Computed values

rock-salt CaO (Fm-3m), -1.6% biaxial strain in the (111) plane
functional: DFT (r2SCAN)
volume: 13.5 Å³ per atom
experimental value: unstrained CaO (Fm-3m): volume = 13.97 Å³/atom (293 K, diffraction)

Pt2AsTe (P-6m2)
functional: AM05
volume: 19.6 Å³ per atom

CuAsS (P3̄m1, no. 164)
functional: hybrid DFT (HSE06)
volume: 19.5 Å³ per atom
experimental value: CuAsS (Pnma): volume = 19.35 Å³/atom (298 K, diffraction)

ordered Na₁.₅Li₀.₅Te (P4̄m2, no. 115)
functional: SevenNet-l3i5+D3(BJ) (machine-learned potential)
volume: 28.6 Å³ per atom

CaPdAl₆ (P4/mmm, no. 123), -0.8% biaxial strain in the (001) plane
functional: vdW-DF-cx
volume: 19.1 Å³ per atom

MgHg2Te3 (Cmc21)
functional: hybrid DFT (HSE06)
volume: 34.8 Å³ per atom

NiO₂F₂ (P1̄, no. 2), -2.4% uniaxial strain along [010]
functional: r2SCAN+rVV10
volume: 10.6 Å³ per atom

AgCuAl₂ (I4̄m2, no. 119)
functional: DFT (r2SCAN)
volume: 14.8 Å³ per atom

V₄NiPd (P2/m, no. 10)
functional: DFT (r2SCAN)
volume: 12.9 Å³ per atom

ordered Mg₀.₂₅Cd₀.₇₅Se₀.₂₅Te₀.₇₅ (Amm2, no. 38)
functional: DFT (r2SCAN)
volume: 33.2 Å³ per atom

Pd2PtCu (P4/mmm)
functional: DFT (PBEsol)
volume: 13.9 Å³ per atom

RbIn₂BiI₆ (R3, no. 146)
functional: DFT (r2SCAN)
volume: 49.0 Å³ per atom

La2FeCoO6 (R-3)
functional: r2SCAN+rVV10
volume: 11.4 Å³ per atom

Mg₂AgZn₂Hg (C2/m, no. 12)
functional: DFT (PBEsol)
volume: 17.9 Å³ per atom

LaO2 (C2/m)
functional: DFT (r2SCAN)
volume: 15.5 Å³ per atom

Pt₂Pd₂CoNi₃ (C2/m, no. 12)
functional: DFT (r2SCAN)
volume: 13.1 Å³ per atom